First-principles data

With GAM, we obtain for MgAl2O4 [Imma] a total energy with respect to the Fd-3m structure of 36.29 meV/atom.
With PET-OMat-S (machine-learned potential), we obtain for GaCu2BS4 [I-4] a cell volume per atom of 16.6 Å^3/atom.
With HSE06, we obtain for Mo4W3Ta [Pmmm] ((100)-plane biaxial strain: -1.5%) (remark: without LO-TO splitting) a highest phonon wavenumber at q = 0 (without LO–TO splitting) of 291 cm-1.
Calculations on cubic BAs [F-43m] (-0.8% uniaxial strain along [110]) with LDA yield a cell volume per atom of 13.2 Å^3/atom. Experiment gives unstrained BAs (F-43m) a volume of 13.63 Å³/atom (diffraction).
Calculations on MnTiTe4 [P-3m1] (at 0.5 GPa) with r2SCAN+rVV10 yield a net spin moment of 0.52 Bohr magnetons per atom.
Calculations on Ag5Al [P-62m] with HSE12s yield a calculated bandgap of 0.00 eV.
Calculations on RhRuZr2 [Fm-3m] with r2SCAN yield a bulk modulus of 184 GPa.
With PET-OMat-S (machine-learned potential), we obtain for GaCuHf2 [Amm2] a bulk modulus of 118 GPa.
Calculations on InSc2N3 [P-3m1] (at 4 GPa) with r2SCAN yield a relative volume change of -1.873 %.
With AM05, we obtain for SrPb5Te6 [C2/m] (at 4.5 GPa) a calculated minimum direct band gap of 0.907 eV.
Calculations on IrLi [P-6m2] with PBEsol yield a unit-cell parameter a of 2.637 Å, a cell parameter along the c axis of 4.364 Å, a calculated density of 12.58 g/cm³ and a mean distance to the closest neighbouring atom of 2.637 Å. Experiment gives it a = 2.649, c = 4.397 Å (diffraction).
With PBEsol, we obtain for WPt [Pmma] a polycrystalline transverse sound velocity of 2.816 km s⁻¹ and a ΘD (elastic) of 378.5 K.
Calculations on Zn3SeTe2 [P-4m2] with r2SCANh yield a calculated minimum direct band gap of 2.082 eV.
With r2SCAN, we obtain for WNaCs2F6 [Fm-3m] a D(E) averaged from about 0.2 eV below to about 0.2 eV above EF of 1.629 states/eV per atom.
Calculations on Ti2GaN [P63/mmc] with LDA yield a D(E) averaged from about 0.2 eV below to about 0.2 eV above EF of 0.400 states/eV per atom.
Calculations on Lu4CS3 [I4/mmm] with r2SCAN yield an electrical resistivity at 300 K of 23.6 μΩ·cm.
With PET-MAD-S 1.6 (machine-learned potential), we obtain for ordered In0.5Al0.5N [P3m1] ((11-20)-plane biaxial strain: +1%) an E_strain of 2.762 meV/atom and a mean biaxial stress (tension positive) of 3.376 GPa.
With optB88-vdW, we obtain for CuRuNbHf [Pmmm] a calculated bandgap of 0.00 eV.
With PBEsol, we obtain for ScBa2AsS2O4 [I4/mmm] a cell volume per atom of 16.2 Å^3/atom.
With HISS, we obtain for Bi3S3O2 [I4/mmm] (+3% uniaxial strain along [100], other dimensions held) a calculated bandgap of 0.93 eV.
With optB88-vdW, we obtain for GaCa2Si [Amm2] a calculated bandgap of 0.00 eV.
Calculations on Ag4C2S3O3 [Pm] with PBEsol (remark: doubtful) yield a harmonic mean of the directional hole effective masses of 1.091 m₀.
With r2SCAN+D3(BJ), we obtain for MgNbVO2F8 [Cm] a unit-cell parameter a of 8.712 Å, a lattice parameter b of 6.534 Å, a calculated density of 3.055 g/cm³, a mean distance to the closest neighbouring atom of 1.815 Å and a cell angle beta (conventional cell) of 117.5 °.
With r2SCAN, we obtain for Cu5Ge [C2/m] (remark: without LO-TO splitting) a highest phonon wavenumber at q = 0 (without LO–TO splitting) of 234 cm-1.
Calculations on CdSr2PSb [Cmc21] with PET-OMat-S (machine-learned potential) yield a bulk modulus of 33 GPa.
With AM05, we obtain for Ag2SrTe2 [P-3m1] a calculated bandgap of 0.95 eV.
Calculations on NbAlPbSrO6 [F-43m] with LAK yield an enthalpy of formation of -2.85 eV atom⁻¹.
With r2SCAN, we obtain for Cd2MnTe3 [P63mc] (remark: not the ground state) a cell volume per atom of 34.2 Å^3/atom.
Calculations on half-Heusler PtMgSb with r2SCAN yield a lowest zone-center optical phonon frequency (negative if imaginary) of 134.2 cm-1.
Calculations on CuPt7 [Fm-3m] with HSE06 yield an enthalpy of formation of -0.12 eV atom⁻¹.
Calculations on ordered Ga1.5Al0.5NP [Cmm2] with r2SCAN yield a calculated bandgap of 0.00 eV.
Calculations on AuSbO4 [C2/c] with r2SCAN (remark: doubtful) yield a harmonic mean of the directional hole effective masses of 3.875 m₀.